- PbSnO3 in P4/mbm: LC-ωPBE theoretical direct gap E_g,dir 8.653 eV; vs measured: PbSnO3 (Fd-3m): band gap 2.8 eV (powder, UV-vis diffuse reflectance)